GeSSe (space group Pmm2)
functional: rVV10
remark: doubtful: it relaxed to a cell whose proportions differ from the given one's by over 8%
B<sub>0</sub>: 29 GPa

Pb<sub>3</sub>Cd<sub>3</sub>S<sub>4</sub>Se<sub>2</sub> (space group Cm), neutral sulfur-on-selenium antisite defect (next to 3 Cd and 1 Pb), 36-atom cell
functional: r²SCAN0
computed maximum gap around the Fermi energy: 2.624 eV
computed ε(lowest unoccupied) − ε(highest occupied): 2.624 eV

Sc<sub>4</sub>In<sub>2</sub>O (space group I4/mmm), neutral indium-on-scandium antisite defect (10-fold site), 35-atom cell
functional: r2SCAN
maximum host-atom displacement Δr<sub>max</sub>: 0.403 Å

CaGa3Al (space group I4mm)
functional: r2SCAN
ΔE<sub>f</sub>: -0.37 eV per atom

Fe<sub>13</sub>Ge<sub>3</sub> (space group Pm-3m), molybdenum substituting for germanium, 1 in 6
functional: PBEsol+DMFT
maximum long-time d-shell magnetic moment in the paramagnetic phase: 2.388 μB
largest instantaneous d-shell magnetic moment: 2.648 μB

TiMo<sub>3</sub> (space group Fm-3m), scandium substituting for titanium, 1 in 8
functional: r²SCAN+SOC
average DOS within approximately ±0.4 eV of the Fermi level: 0.823 states/eV per atom

copper(II) molybdate-III
functional: HSE06
remark: not the ground state; doubtful: two programs disagree under PBEsol
magnetic moment: 0.17 μB per atom

SrCuSF (space group P4/nmm)
functional: HSE06
volume: 17.0 A^3/atom
measured: volume = 16.94 Å³/atom (diffraction)

Cd<sub>4</sub>ZnS<sub>4</sub>Se (space group Imm2), silver substituting for cadmium (site 4 of 4), 1 in 12
functional: HSE06
energy of substitution: 2.58 eV

Hf5RuRh4 (space group P4/mmm)
functional: PBEsol
ΔE<sub>f</sub>: -0.81 eV per atom

BaTeSe(010) surface (space group Imm2), 11.0 Å film
functional: r2SCAN
surface energy σ: 0.38 J/m^2

benitoite-type BaSi<sub>4</sub>O<sub>9</sub>, gallium substituting for silicon (6-fold site), 1 in 8
functional: r2SCAN
cell parameter a: 6.603 Å
c-axis lattice parameter: 9.556 Å
average distance from the dopant site to its 6 nearest neighbors: 1.958 Å
relative change in volume per atom: 4.714 %

RbGdTe<sub>4</sub> (space group P4/nbm)
functional: HISS
computed maximum gap around the Fermi energy: 1.009 eV
computed ε(lowest unoccupied) − ε(highest occupied): 1.009 eV
largest atomic spin magnetic moment: 7.099 μB

Zr<sub>2</sub>PtPdAl<sub>2</sub> (space group P-6m2), copper substituting for palladium, 1 in 6
functional: PBEsol
average DOS within approximately ±0.4 eV of the Fermi level: 0.607 states/eV per atom

VGe (space group P2<sub>1</sub>3)
functional: PET-OMat-S (machine-learned potential)
volume: 14.6 A^3/atom

Ti4CoCu3 (space group I4mm), (100) surface, 4.3 Å film
functional: r2SCAN
WF: 4.11 eV